tetragonal Al₂LaO₆Ti [I4̄2m], at a pressure of 1.5 GPa by MACE-MPA-0 (machine-learned potential) => volume 10 Å³ per atom
Be3La2Sb4 [P-6m2] by PBE => volume 30 Å³ per atom
monoclinic scandium orthoaluminate (ScAlO₃) [C2/c] by PW91 => volume 10 Å³ per atom; vs lab value: ScAlO3 (Pnma): volume 9.30 Å³/atom (283 K, diffraction)
monoclinic Br₂I₂InLi [P2/m] by PBE+D3(BJ) => volume 31 Å³ per atom
TiTaCr2N4 [P2/m], at 2.5 GPa by PBE => volume 9 Å³ per atom
tetragonal Ba₂O₆TiZr [P4/mmm], ε_biax = +2.4% in the (001) plane by PBE => volume 15 Å³ per atom
hexagonal ordered GaSe₀.₅S₀.₅ [P6̄m2], P6̄m2 configuration, 0% heteroatomic pairs by PBE+D3(BJ) => volume 23 Å³ per atom
monoclinic Cl₈InTa [P2] by PBE+D3(BJ) => volume 28 Å³ per atom
trigonal HfMoS₂Te₂ [P3m1] by optB88-vdW => volume 24 Å³ per atom
trigonal Hg₃SeTe₂ [P3m1], uniaxial strain ∥ [0001]: -3.6% by Stillinger-Weber (force field) => volume 31 Å³ per atom
SrLuAl4Ge4 [P2/m], +1.6% biaxial strain in the (001) plane by PET-MAD-S 1.6 (machine-learned potential) => volume 22 Å³ per atom
rhombohedral elemental bismuth [R3̄m], ε_biax = +0.75% in the (0001) plane by PET-MAD-S 1.6 (machine-learned potential) => volume 37 Å³ per atom; vs lab value: unstrained Bi (R-3m): volume 35.07 Å³/atom (78 K, diffraction)
hexagonal AlC₄CrTi₆ [P6̄m2], ε_biax = -0.5% in the (0001) plane by MACE-MPA-0 (machine-learned potential) => volume 12 Å³ per atom
tetragonal ordered Al₀.₅Ga₀.₅P [P4̄m2] by PET-OMAD-S (machine-learned potential) => volume 20 Å³ per atom
cubic ordered Sn₀.₁₂₅Si₀.₈₇₅ [P4̄3m] by r2SCAN => volume 22 Å³ per atom
rhombohedral Bi₃O₆Sc [R3] by MACE-MPA-0+D3(BJ) (machine-learned potential) => volume 15 Å³ per atom
AlB3N4 [Imm2], at 0.5 GPa by PBE+D3(BJ) => volume 10 Å³ per atom
α-tin(II) oxide [P4/nmm] by r2SCAN+rVV10 => volume 17 Å³ per atom; vs lab value: volume 18.13 Å³/atom (296 K, diffraction)
monoclinic ordered PtGe₀.₂₅Si₀.₇₅ [Pm], uniaxial strain ∥ [010]: +1% by PBE => volume 16 Å³ per atom
tetragonal Cl₆Eu₂Sr [P4₂/mnm] by PBE+U => volume 34 Å³ per atom
tetragonal Mg₂O₆SnTi [P4/mmm], at a pressure of 3 GPa by rigid-ion Morse (force field) => volume 12 Å³ per atom
monoclinic GeIn₄O₈ [C2/m] by MACE-MPA-0 (machine-learned potential) => volume 14 Å³ per atom
rhombohedral C₅Ti₄W [R3̄m], ε_biax = -0.8% in the (0001) plane by MACE-MPA-0 (machine-learned potential) => volume 10 Å³ per atom
beta-trilithium vanadate, uniaxial strain ∥ [010]: +1.6% by SevenNet-0 (machine-learned potential) => volume 11 Å³ per atom; vs lab value: unstrained Li3VO4 (Pmn21): volume 10.65 Å³/atom (diffraction)
hexagonal GeIn₆S [P6̄m2], at a pressure of 0.5 GPa by PBE => volume 31 Å³ per atom
cubic cesium hexafluorostannate(IV) (Cs₂SnF₆) [Fm3̄m] by PBEsol => volume 21 Å³ per atom
SnS2 [Fd-3m] by PBE => volume 24 Å³ per atom
rhombohedral MgO₆PbSn₂ [R3] by MACE-MPA-0 (machine-learned potential) => volume 13 Å³ per atom
triclinic Mg₂S₂SeTeZn₂ [P1], ε_biax = -2% in the (001) plane by PBE => volume 24 Å³ per atom
cubic lanthanum aluminum oxide, at a pressure of 9 GPa by LDA => volume 10 Å³ per atom; vs lab value: LaAlO3 (Pm-3m) at ambient pressure: volume 11.11 Å³/atom (diffraction)
Hf2ZrS6 [P-3m1] by LDA => volume 21 Å³ per atom
löllingite (iron diarsenide) by PET-OMat-S (machine-learned potential) => volume 15 Å³ per atom; vs lab value: volume 15.24 Å³/atom (diffraction)